{"compound": "C3Si7", "space_group": "R3m", "method": "PET-MAD-S 1.6 (machine-learned potential)", "elastic constant C44 [GPa]": 81.43, "polycrystalline Poisson's ratio ν (Hill average)": 0.243, "theoretical Vickers hardness (Hv, empirical model) [GPa]": 12.30, "longitudinal wave velocity of the polycrystalline aggregate [km s⁻¹]": 9.135, "S-wave velocity of the polycrystalline material [km s⁻¹]": 5.322, "Debye temperature from elastic constants [K]": 739.4}
{"compound": "CdHgZnSe3", "space_group": "P3m1, trigonal", "method": "Stillinger-Weber (force field)", "elastic constant C44 [GPa]": 21.20, "polycrystalline Poisson's ratio ν (Hill average)": 0.306, "longitudinal wave velocity of the polycrystalline aggregate [km s⁻¹]": 3.738, "S-wave velocity of the polycrystalline material [km s⁻¹]": 1.975, "Debye temperature from elastic constants [K]": 221.8}
{"compound": "CsCl-type RuGa", "method": "GGA-PBEsol", "elastic constant C44 [GPa]": 124.0, "polycrystalline Poisson's ratio ν (Hill average)": 0.306, "longitudinal wave velocity of the polycrystalline aggregate [km s⁻¹]": 5.894, "S-wave velocity of the polycrystalline material [km s⁻¹]": 3.115, "Debye temperature from elastic constants [K]": 436.3}
{"compound": "zinc-blende copper(I) iodide", "method": "rSCAN", "elastic constant C44 [GPa]": 22.03, "polycrystalline Poisson's ratio ν (Hill average)": 0.341, "longitudinal wave velocity of the polycrystalline aggregate [km s⁻¹]": 3.329, "S-wave velocity of the polycrystalline material [km s⁻¹]": 1.634, "Debye temperature from elastic constants [K]": 180.5, "measured": "C44 18.2 GPa (sphalerite), longitudinal speed of sound 2.797 km/s (zincblende, single crystal, 300 K, Hill average of single-crystal constants, ultrasonic pulse), Debye temperature 181 K (zincblende)"}
{"compound": "Nb6PtAl", "space_group": "P-4m2", "method": "PET-OMat-S (machine-learned potential)", "elastic constant C44 [GPa]": 52.39}
{"compound": "In2GaAlO4", "space_group": "P-3m1, trigonal", "method": "GGA-PBE", "remark": "doubtful", "elastic constant C44 [GPa]": 45.58, "polycrystalline Poisson's ratio ν (Hill average)": 0.266, "longitudinal wave velocity of the polycrystalline aggregate [km s⁻¹]": 6.099, "S-wave velocity of the polycrystalline material [km s⁻¹]": 3.443, "Debye temperature from elastic constants [K]": 488.4}
{"compound": "Hf2CrCN2", "space_group": "I4/mmm, tetragonal", "method": "MACE-MPA-0 (machine-learned potential)", "remark": "not the ground state", "elastic constant C44 [GPa]": 103.7, "polycrystalline Poisson's ratio ν (Hill average)": 0.284, "longitudinal wave velocity of the polycrystalline aggregate [km s⁻¹]": 6.020, "S-wave velocity of the polycrystalline material [km s⁻¹]": 3.308, "Debye temperature from elastic constants [K]": 497.3}
{"compound": "TiAlI6", "space_group": "R3, rhombohedral", "system": "in the TiCrI6 lattice", "method": "rVV10", "elastic constant C44 [GPa]": 7.43, "largest local spin magnetic moment μ_spin [μB]": 0.798}
{"compound": "tungsten triselenide", "space_group": "P6/mmm, hexagonal", "method": "PET-OMAD-S (machine-learned potential)", "elastic constant C44 [GPa]": 9.94}
{"compound": "aluminum sulfide", "space_group": "R-3c, rhombohedral", "method": "PET-OMat-S (machine-learned potential)", "elastic constant C44 [GPa]": 44.35}
{"compound": "Zn6SSe5", "space_group": "P3m1, trigonal", "method": "PET-OMat-S (machine-learned potential)", "elastic constant C44 [GPa]": 23.56, "polycrystalline Poisson's ratio ν (Hill average)": 0.291, "longitudinal wave velocity of the polycrystalline aggregate [km s⁻¹]": 4.356, "S-wave velocity of the polycrystalline material [km s⁻¹]": 2.364, "Debye temperature from elastic constants [K]": 275.8}
{"compound": "Hf2PtZn", "space_group": "P4mm, tetragonal", "method": "MACE-MPA-0 (machine-learned potential)", "elastic constant C44 [GPa]": 66.22, "polycrystalline Poisson's ratio ν (Hill average)": 0.335, "longitudinal wave velocity of the polycrystalline aggregate [km s⁻¹]": 3.824, "S-wave velocity of the polycrystalline material [km s⁻¹]": 1.904, "Debye temperature from elastic constants [K]": 242.1}
{"compound": "PtCuSn2", "space_group": "P-3m1, trigonal", "method": "PET-OMat-S (machine-learned potential)", "elastic constant C44 [GPa]": 37.99, "polycrystalline Poisson's ratio ν (Hill average)": 0.391, "longitudinal wave velocity of the polycrystalline aggregate [km s⁻¹]": 3.549, "S-wave velocity of the polycrystalline material [km s⁻¹]": 1.500, "Debye temperature from elastic constants [K]": 185.7}
{"compound": "HfMoN2", "space_group": "P3m1", "method": "MACE-MPA-0 (machine-learned potential)", "elastic constant C44 [GPa]": 121.8, "polycrystalline Poisson's ratio ν (Hill average)": 0.308, "longitudinal wave velocity of the polycrystalline aggregate [km s⁻¹]": 6.213, "S-wave velocity of the polycrystalline material [km s⁻¹]": 3.271, "Debye temperature from elastic constants [K]": 487.0}
{"compound": "Sr2NbSnO6", "space_group": "P4/mmm, tetragonal", "method": "MACE-MPA-0 (machine-learned potential)", "elastic constant C44 [GPa]": 59.09, "polycrystalline Poisson's ratio ν (Hill average)": 0.269, "longitudinal wave velocity of the polycrystalline aggregate [km s⁻¹]": 6.288, "S-wave velocity of the polycrystalline material [km s⁻¹]": 3.534, "Debye temperature from elastic constants [K]": 487.0}
{"compound": "Co4GeSn", "space_group": "P-6m2, hexagonal", "method": "MACE-MPA-0 (machine-learned potential)", "elastic constant C44 [GPa]": 21.51, "polycrystalline Poisson's ratio ν (Hill average)": 0.398, "longitudinal wave velocity of the polycrystalline aggregate [km s⁻¹]": 5.037, "S-wave velocity of the polycrystalline material [km s⁻¹]": 2.078, "Debye temperature from elastic constants [K]": 300.0}
{"compound": "PbTiCSn", "space_group": "P3m1, trigonal", "method": "PET-OMat-S (machine-learned potential)", "elastic constant C44 [GPa]": 21.68, "polycrystalline Poisson's ratio ν (Hill average)": 0.308, "longitudinal wave velocity of the polycrystalline aggregate [km s⁻¹]": 3.710, "S-wave velocity of the polycrystalline material [km s⁻¹]": 1.952, "Debye temperature from elastic constants [K]": 233.9}
{"compound": "Ti3Ta2Pt4Cu", "space_group": "P4mm", "method": "MACE-MPA-0 (machine-learned potential)", "elastic constant C44 [GPa]": 100.2, "polycrystalline Poisson's ratio ν (Hill average)": 0.331, "longitudinal wave velocity of the polycrystalline aggregate [km s⁻¹]": 4.540, "S-wave velocity of the polycrystalline material [km s⁻¹]": 2.282, "Debye temperature from elastic constants [K]": 304.7}
{"compound": "Ta5P6", "space_group": "P63/mcm, hexagonal", "method": "SevenNet-0 (machine-learned potential)", "elastic constant C44 [GPa]": 47.18}
{"compound": "Fe2CoNi", "space_group": "P-6m2, hexagonal", "method": "SevenNet-0 (machine-learned potential)", "elastic constant C44 [GPa]": 52.12, "polycrystalline Poisson's ratio ν (Hill average)": 0.359, "longitudinal wave velocity of the polycrystalline aggregate [km s⁻¹]": 5.700, "S-wave velocity of the polycrystalline material [km s⁻¹]": 2.672, "Debye temperature from elastic constants [K]": 399.2}
{"compound": "GaB2As3", "space_group": "P3m1", "system": "on the lattice of AlB2As3", "method": "SevenNet-l3i5 (machine-learned potential)", "elastic constant C44 [GPa]": 36.43, "polycrystalline Poisson's ratio ν (Hill average)": 0.272, "longitudinal wave velocity of the polycrystalline aggregate [km s⁻¹]": 4.934, "S-wave velocity of the polycrystalline material [km s⁻¹]": 2.763, "Debye temperature from elastic constants [K]": 360.4}
{"compound": "NbCo2Ti", "space_group": "P4/mmm, tetragonal", "method": "PET-OMat-S (machine-learned potential)", "elastic constant C44 [GPa]": 70.02, "polycrystalline Poisson's ratio ν (Hill average)": 0.346, "longitudinal wave velocity of the polycrystalline aggregate [km s⁻¹]": 5.777, "S-wave velocity of the polycrystalline material [km s⁻¹]": 2.805, "Debye temperature from elastic constants [K]": 393.1}
{"compound": "CdZnS2", "space_group": "P3m1, trigonal", "method": "PET-OMat-S (machine-learned potential)", "elastic constant C44 [GPa]": 20.75}
{"compound": "arsenic pentafluoride", "space_group": "I4/m, tetragonal", "method": "PET-OMat-S+D3(BJ) (machine-learned potential)", "elastic constant C44 [GPa]": 11.77, "polycrystalline Poisson's ratio ν (Hill average)": 0.222}
{"compound": "Ba2RuSnO6", "space_group": "P4/mmm, tetragonal", "method": "MACE-MPA-0 (machine-learned potential)", "elastic constant C44 [GPa]": 75.92}
{"compound": "rock-salt zirconium nitride", "method": "optB88-vdW", "elastic constant C44 [GPa]": 114.2, "polycrystalline Poisson's ratio ν (Hill average)": 0.259, "longitudinal wave velocity of the polycrystalline aggregate [km s⁻¹]": 7.931, "S-wave velocity of the polycrystalline material [km s⁻¹]": 4.523, "Debye temperature from elastic constants [K]": 648.8, "measured": "C44 138 GPa (rock salt), Poisson's ratio 0.25, Debye temperature 515 K (calorimetric, heat capacity)"}
{"compound": "La2ScAlO6", "space_group": "R-3, rhombohedral", "method": "MACE-MPA-0 (machine-learned potential)", "elastic constant C44 [GPa]": 56.69, "polycrystalline Poisson's ratio ν (Hill average)": 0.324, "longitudinal wave velocity of the polycrystalline aggregate [km s⁻¹]": 6.638, "S-wave velocity of the polycrystalline material [km s⁻¹]": 3.391, "Debye temperature from elastic constants [K]": 490.7}
{"compound": "Li6Mg5Al", "space_group": "P3m1, trigonal", "method": "PET-MAD-S 1.6 (machine-learned potential)", "elastic constant C44 [GPa]": 13.00, "polycrystalline Poisson's ratio ν (Hill average)": 0.293, "longitudinal wave velocity of the polycrystalline aggregate [km s⁻¹]": 6.088, "S-wave velocity of the polycrystalline material [km s⁻¹]": 3.296, "Debye temperature from elastic constants [K]": 402.5}
{"compound": "Ba2ZrPbO6", "space_group": "P4/mmm, tetragonal", "method": "MACE-MPA-0 (machine-learned potential)", "elastic constant C44 [GPa]": 57.91, "polycrystalline Poisson's ratio ν (Hill average)": 0.270, "longitudinal wave velocity of the polycrystalline aggregate [km s⁻¹]": 5.428, "S-wave velocity of the polycrystalline material [km s⁻¹]": 3.048, "Debye temperature from elastic constants [K]": 401.4}
{"compound": "Hf6TaC4N3", "space_group": "R3m, rhombohedral", "method": "PET-OMat-S (machine-learned potential)", "elastic constant C44 [GPa]": 179.6, "polycrystalline Poisson's ratio ν (Hill average)": 0.232, "longitudinal wave velocity of the polycrystalline aggregate [km s⁻¹]": 5.942, "S-wave velocity of the polycrystalline material [km s⁻¹]": 3.511, "Debye temperature from elastic constants [K]": 505.5}
{"compound": "AlInGa2O6", "space_group": "R3", "method": "MACE-MPA-0+D3(BJ) (machine-learned potential)", "elastic constant C44 [GPa]": 78.48}
{"compound": "In4Ga3AlN8", "space_group": "P-4, tetragonal", "method": "PET-MAD-S 1.6 (machine-learned potential)", "elastic constant C44 [GPa]": 114.3, "polycrystalline Poisson's ratio ν (Hill average)": 0.290, "theoretical Vickers hardness (Hv, empirical model) [GPa]": 12.08, "longitudinal wave velocity of the polycrystalline aggregate [km s⁻¹]": 6.530, "S-wave velocity of the polycrystalline material [km s⁻¹]": 3.550, "Debye temperature from elastic constants [K]": 498.8}